| Formula | Symmetry | System | Theory | Remark | Result | experiment |
|---|---|---|---|---|---|---|
| ordered CdS0.25Se0.25Te0.5 | P3m1, #156 | - | PBE | - | shear modulus (VRH average) 13.81 GPa; modulus of elasticity (Hill average) 37.21 GPa; elastic constant C11 59.87 GPa; elastic constant C12 32.70 GPa; elastic constant C13 28.01 GPa; elastic constant C33 69.07 GPa | - |
| cubic CaTiO3 | Pm-3m | at 1.5 GPa | r2SCANh | - | theoretical minimum direct band gap 3.683 eV | CaTiO3 (orthorhombic perovskite, Pnma) at ambient pressure: smallest direct gap 3.5 eV (Gamma-Gamma, approximate) |
| K2S6Sb2Zr | P-3, #147 | - | PBEsol | doubtful | conduction-band effective mass 0.80 m_0 | - |
| Bi2SSbTe2 | P-3m1, #164 | - | LDA | - | formation energy per atom -0.08 eV per atom | - |
| TiMoCoPt | F-43m | - | EAM (force field) | not the ground state | longitudinal sound velocity vl (polycrystalline) 4.484 km/s; transverse sound velocity vt of the polycrystalline aggregate 1.921 km/s; Debye temperature ΘD from the average sound velocity 262.1 K | - |
| S2W | P63/mmc, #194 | (0001) plane strained biaxially by +1.2% | GFN1-xTB (tight binding) | - | strain energy 3.559 meV per atom; direction-averaged in-plane stress σip (positive for tension) 2.729 GPa | - |
| AlInO3 | R-3c, #167 | (0001) plane strained biaxially by +1% | PBE | - | cell parameter a 5.283 Å; c-axis lattice parameter 12.94 Å; crystal density 6.045 g/cm^3; mean nearest-neighbour (NN) spacing 1.976 Å; d_min(Al–first shell) 1.944 Å; maximum first-shell bond length around aluminum 1.944 Å | - |
| PbSn9 | C2 | - | PBEsol | doubtful: the k-mesh, or the interpolation on it, may be too coarse | cell parameter a 10.44 Å; length of lattice vector b 8.366 Å; c-axis lattice parameter 6.274 Å | - |
| CSiO4 | C2221 | - | PBE+D3(BJ) | - | hole conductivity effective mass (directional harmonic mean) 2.012 m_0 | - |
| NiO4S | Cmcm, #63 | - | LDA | - | total magnetic moment per atom 0.33 μB/atom | - |
| InGa2AlAs4 | Cm | - | PBEsol | - | volume per atom 24.1 Å3/atom | - |
| GeSiC | Imm2 | +2% biaxial strain in the (001) plane | PBEsol | - | theoretical energy band gap 0.00 eV | - |
| ordered MgSn0.5Si0.5O3 | Cc, #9 | using the Mg2GeSiO6 cell parameters | PBEsol | - | conduction-band effective mass 0.38 m_0 | - |
| AsFe2I | P-6m2, #187 | - | PBE | - | total magnetic moment per atom 0.96 μB/atom | - |
| CaCrSi | P63/mmc, #194 | - | PBE | - | total magnetic moment per atom 0.00 μB/atom | - |
| SrCaVO4 | I4mm | -2.4% uniaxial strain along [001] | revPBE | - | total magnetic moment per atom 0.12 μB/atom | - |
| ordered In0.75Ga0.25P0.25Sb0.5As0.25 | Pmm2, #25 | uniaxial strain ε = -1% along [001] | PET-OMat-S (machine-learned potential) | without LO-TO splitting | highest-frequency Γ mode without LO–TO splitting 285 cm⁻¹ | - |
| α-NaH2N | Fddd | +4.5% uniaxial strain along [001] | mBJ | - | conduction-band effective mass 0.64 m_0 | - |
| CuSbSe2 | P3m1, #156 | - | PBE | - | crystal density 5.356 g/cm^3; mean nearest-neighbour (NN) spacing 2.517 Å; cell parameter a 4.105 Å; c-axis lattice parameter 7.294 Å; avg. NN distance at the Cu site (4 neighbors) 2.421 Å | - |
| CdMnTe2 | P-3m1, #164 | - | HSEsol | - | theoretical energy band gap 0.00 eV | CdMnTe2 (alloy, F-43m): band gap 2.1 eV (293 K, optical absorption edge) |
| AgO | P42/mmc, #131 | - | PBEsol | - | density of states within about 0.2 eV of the Fermi energy 0.439 states/eV per atom; Fermi velocity averaged over the Fermi surface 3.613 10⁵ m/s | - |
| Co5Fe2Ni | P4/mmm, #123 | - | EAM (force field) | - | bulk modulus B0 162 GPa | - |
| Al3CoTiW | Amm2, #38 | - | PBE | - | total magnetic moment per atom 0.07 μB/atom | - |
| phenacite-type Ge3N4 | - | - | LDA | - | theoretical minimum direct band gap 2.107 eV | - |
| L12 Co3Nb | Pm-3m, #221 | - | PBEsol | - | volume per atom 11.5 Å3/atom | - |
| FeLiP | P4/nmm, #129 | uniaxial strain ε = +1.5% along [001] | rSCAN | - | density of states within about 0.2 eV of the Fermi energy 0.488 states/eV per atom | - |
| N2NbTi | C2/m, #12 | - | PBE | - | volume per atom 10.3 Å3/atom | - |
| PtSi4Ti2Zr | Pm, #6 | uniaxial strain ε = -1.5% along [010] | PBE | - | theoretical energy band gap 0.00 eV | - |
| Hf2S6Sn | P-3m1, #164 | - | PBE | - | conduction-band effective mass 0.49 m_0 | - |
| InNbO4 | I41md | at 15 GPa | HSE06@PBE | - | theoretical minimum direct band gap 4.438 eV | - |
| YB6 | Pm-3m | - | MACE-MPA-0 (machine-learned potential) | - | volume per atom 9.9 Å3/atom | - |
| C3Hf8N3 | C2/m, #12 | C2/m atomic arrangement with 33% mixed pairs | PBEsol | - | volume per atom 13.4 Å3/atom | - |